First-principles data

TeSbBr [P-6m2] by r2SCAN -> electronic density of states near the Fermi level (within about 0.2 eV) 0.634 states/eV per atom
Ga4NSb3 [Amm2] by PBE -> electronic density of states near the Fermi level (within about 0.2 eV) 0.306 states/eV per atom
ScGaO3 [R32], fixed GaAlO3 cell by PBEsol0 -> calculated minimum direct energy gap 7.501 eV
SiWO5 [I4mm] by PBE (remark: without LO-TO splitting) -> top zone-centre optical mode 1062 cm-1
AlNbTiC [P-3m1] by LDA -> electronic density of states near the Fermi level (within about 0.2 eV) 0.307 states/eV per atom
PbLiN [P4_2/mmc], at 3 GPa by PET-MAD-S 1.6 (machine-learned potential) (remark: without LO-TO splitting) -> top zone-centre optical mode 791 cm-1
C (carbon), free-standing 2D crystal by GFN1-xTB (tight binding) (remark: without LO-TO splitting) -> top zone-centre optical mode 1504 cm-1
TiWTaN3 [P-62c] by PBEsol -> density 11.96 g/cm3, average distance from each atom to its closest neighbor 2.044 angstrom, a 5.090 angstrom, length of lattice vector c 5.626 angstrom
cubic sodium metatantalate, [001] axis strained uniaxially by -3% by HSE06 -> calculated minimum direct energy gap 4.423 eV [experiment: unstrained NaTaO3 (perovskite, Pnma): band gap = 4.0 eV (approximate)]
SrAl4 [I4/mmm], +3% biaxial strain in the (110) plane by LDA (VWN) -> electronic density of states near the Fermi level (within about 0.2 eV) 0.302 states/eV per atom
ReMoS2Se2 [P3m1] by r²SCAN+rVV10 -> electronic density of states near the Fermi level (within about 0.2 eV) 0.592 states/eV per atom
GaAlPAs [Pmm2], -2.4% uniaxial strain along [010] by PBEsol (remark: doubtful) -> average high-frequency dielectric constant 10.37, long-wavelength index of refraction (isotropic average) 3.220
B2 MnPt [Pm-3m] by optB86b-vdW (remark: not the ground state) -> calculated Eg 0.00 eV [experiment: MnPt (P4/mmm): band gap = 0 eV (metallic, no gap)]
SnSi3C2Ge2 [Pm], at 5 GPa by rev-vdW-DF2 -> volume 15.5 Å³ per atom
Al2SrSi2 [P-3m1], at 2 GPa by r2SCAN -> a 4.152 angstrom, length of lattice vector c 7.352 angstrom, density 2.992 g/cm3, average distance from each atom to its closest neighbor 2.633 angstrom, shortest Si–X distance (X in the first shell) 2.507 angstrom, longest Si bond length in the first coordination shell 2.559 angstrom [experiment: Al2SrSi2 (trigonal CaAl2Si2-type, P-3m1) at ambient pressure: a = 4.19, c = 7.429 Å (powder XRD)]
CuPt-ordered GaInP2 [R3m], +3% (0001) biaxial strain, out-of-plane dimension fixed by PBEsol -> calculated Eg 0.43 eV [experiment: unstrained GaInP2 (R3m): band gap = 1.8 eV (spontaneously ordered sample, approximate value)]
calcium-ferrite-type Co2CaO4, +1% uniaxial deformation along [100], cell otherwise fixed by r2SCAN -> calculated minimum direct energy gap 1.218 eV
CdGe2I6 [P-3m1], +1% isotropic strain within the (0001) plane by GLLB-SC -> direction-averaged hole mass mh (harmonic mean) 1.260 m_e
W4SeTe7 [Pm] by LDA -> electronic density of states near the Fermi level (within about 0.4 eV) 0.279 states/eV per atom
Fe2CaPAs [I4mm] by PBEsol -> enthalpy of formation -0.78 eV atom⁻¹
Mg7ZnSe6Te2 [Amm2] by PBE0@PBE -> calculated Eg 3.27 eV
Al7P6As [Cm] by PBE0 -> calculated minimum direct energy gap 3.173 eV
ZnPbSe2 [I4/mcm] by r2SCAN -> density 7.557 g/cm3, average distance from each atom to its closest neighbor 2.687 angstrom, a 7.498 angstrom, length of lattice vector c 6.730 angstrom, average nearest-neighbor distance at the 2-coordinate Se site 2.502 angstrom
Mg3H4O5 [P-3m1], -2% uniaxial strain along [1-100] by r²SCAN+D3(BJ) -> direction-averaged hole mass mh (harmonic mean) 1.293 m_e, E_strain 2.133 meV atom⁻¹, longitudinal stress in uniaxial tension (+) or compression (−) -3.843 GPa
LaLuO3 (lanthanum lutetium oxide) [P-3m1] by PBEsol -> elastic stiffness coefficient c33 151.9 GPa, elastic stiffness coefficient c44 80.84 GPa, ν (Hill average) 0.377, polycrystalline longitudinal sound velocity 4.761 km/s, vt (polycrystal) 2.113 km/s, Debye temperature (elastic) 294.5 K
Al4Ni3 [C2/m] by PBEsol -> electronic density of states near the Fermi level (within about 0.2 eV) 0.257 states/eV per atom
Fe3Mn [C2/m] by LDA -> electronic density of states near the Fermi level (within about 0.2 eV) 1.633 states/eV per atom, ⟨vF⟩ 2.948 10⁵ m/s
Ge4SSe2Te [Pm], +2% uniaxial deformation along [100], cell otherwise fixed by PBE0@PBE -> calculated Eg 1.85 eV
FePS3 (iron thiophosphate) [C2/m], +2.25% isotropic strain within the (001) plane by rVV10 -> calculated Eg 0.00 eV
MoW3GeSi7 [Pm] by LAK -> electronic density of states near the Fermi level (within about 0.4 eV) 0.100 states/eV per atom
BiKGe2O6 [I-42m] by r2SCAN -> volume 10.9 Å³ per atom
MoKS2 [P-1], [100] axis strained uniaxially by -1% by HSE03 -> calculated minimum direct energy gap 1.322 eV